First-principles data

## AsSeI (P2₁/c, no. 14)
r2SCAN+rVV10 results
volume: 30.0 Å³/atom
observed: volume 30.09 Å³/atom (diffraction)